Compound & Symmetry & System & Functional & Remark & Result & expt. \\
\hline
AgTaO3 & C2/m & - & CHGNet 0.3.0 (machine-learned potential) & - & atomic volume 14.0 Å³/atom & AgTaO3 (R3c): volume = 12.10 Å³/atom (diffraction) \\
VPt₂Te₆ & P3̄m1, no. 164 & - & HSEsol & - & net spin moment 0.19 μ_B/atom & - \\
DyCu₂Si₂ & I4/mmm, no. 139 & [001] axis strained by +2%, remaining dimensions unchanged & MS-B86bl & doubtful: the cells may be in different spin or electronic states, so their differences needn't come from the stated change & density of states N(E) averaged over approximately E_F ± 0.2 eV 1.003 states/eV per atom; spin polarization near the Fermi level -75.36 %; max. atomic spin moment m_s 4.646 μB & unstrained DyCu2Si2 (I4/mmm): ordered moment = 8.2 μB (for Dy, neutron powder diffraction) \\
MnIn₁₂ & Im3̄, no. 204 & - & LDA (VWN) & - & net spin moment 0.27 μ_B/atom & - \\
1T-PtTe₂ & - & +2% (0001) biaxial strain & DFT (r2SCAN) & - & atomic volume 26.1 Å³/atom & unstrained PtTe2 (P-3m1): volume = 24.43 Å³/atom (diffraction) \\
Rh₇Cd & Fm3̄m, no. 225 & - & DFT (r2SCAN) & - & formation energy 0.03 eV/atom & - \\
monoclinic Y2O3 & C2/m & +4.5% biaxial strain in the (010) plane, other dimensions held & DFT (PBEsol) & - & hole eff. mass (directional harmonic avg.) 1.253 mₑ; strain-induced change in total energy 52.61 meV atom⁻¹; direction-averaged in-plane stress σ_ip (positive for tension) 12.82 GPa & - \\
LuVNO & P4/mmm, no. 123 & +3% (001) biaxial strain & DFT (PBEsol) & - & atomic volume 11.9 Å³/atom & - \\
Ir₄Zn₃In₃ & P2/m, no. 10 & - & rMS-RPBEl & doubtful: the cell isn't fully relaxed & density of states N(E) averaged over approximately E_F ± 0.2 eV 0.415 states/eV per atom & - \\
Ga₄NP₃ & P3m1, no. 156 & - & PET-OMat-S+D3(BJ) (machine-learned potential) & - & atomic volume 18.0 Å³/atom & - \\
FeSi & Pm-3m & +1.5% biaxial strain in the (111) plane, other dimensions held & vdW-DF3-opt2 & - & strain-induced change in total energy 7.674 meV atom⁻¹; direction-averaged in-plane stress σ_ip (positive for tension) 7.583 GPa & - \\
eriochalcite (H₄CuO₂Cl₂) & - & at a pressure of 2.5 GPa & r²SCAN+D3(BJ) & - & atomic volume 10.9 Å³/atom & H4CuO2Cl2 (Pmna) at ambient pressure: volume = 12.24 Å³/atom (100 K, diffraction) \\
Pd₅SnTe₂ & I4/mmm, no. 139 & (001)-plane biaxial strain: +2%, cell clamped out of plane & DFT-LDA & - & computed energy gap 0.00 eV & - \\
SrTaO₃ & I4/mcm, no. 140 & +1% [110] uniaxial strain & WC & - & density of states N(E) averaged over approximately E_F ± 0.2 eV 0.243 states/eV per atom & - \\
RbCuF6 & R-3 & - & MS1 & - & formation energy -1.46 eV/atom & - \\
Cd₄SnTe₅ & Imm2, no. 44 & - & DFT (PBEsol) & - & m_e* 0.49 mₑ & - \\